Compound	Space group	System	Theory	Remark	Result	measured
α-GeTe	R3m	at 2 GPa	PBEsol	-	isotropic shear modulus μ (Hill approximation) 40.49 GPa; modulus of elasticity (Hill average) 97.73 GPa; stiffness matrix element C11 122.6 GPa; stiffness matrix element C12 22.70 GPa; stiffness matrix element C13 35.67 GPa	GeTe (R3m) at ambient pressure: shear modulus = 20 GPa (resonant ultrasound spectroscopy at room temperature); GeTe (rhombohedral, R3m) at ambient pressure: Young's modulus = 58.5 GPa (ceramic, 300 K, derived from ultrasonic sound velocities)
hexagonal Cu₅Ca	P6/mmm, hexagonal	on the lattice of CaPd5	PBEsol	-	N(E) within ~0.2 eV of E_F 0.424 states/eV per atom; directionally averaged bare plasma frequency 6.350 eV; Drude ħω_p (ab-plane component) 5.462 eV; ħω_p,c 7.830 eV; orientationally averaged ρλ figure of merit 10.30 10⁻¹⁶ Ω m²; basal-plane ρλ 13.11 10⁻¹⁶ Ω m²	-
rhombohedral B₆P	R3̄m, rhombohedral	+2.4% biaxial strain in the (0001) plane	PBEsol	-	length of lattice vector a 6.113 Å; unit-cell parameter c 11.68 Å; D_calc 2.526 g/cm³; average nearest-neighbor distance ⟨d_NN⟩ 1.786 Å; minimum first-shell coordination distance d_min of B 1.748 Å; maximum distance from B to its first-shell neighbors 1.957 Å	unstrained B6P (rhombohedral, R-3m): a = 5.992, c = 11.861 Å (ceramic, hexagonal setting, powder X-ray diffraction); unstrained B6P (boron carbide type, R-3m): density = 2.599 g/cm³ (300 K, pycnometric)
Cu3Au-type Au₃Li	-	-	PBEsol	without LO-TO splitting	maximum zone-center phonon frequency (no LO-TO splitting) 303 cm^-1	-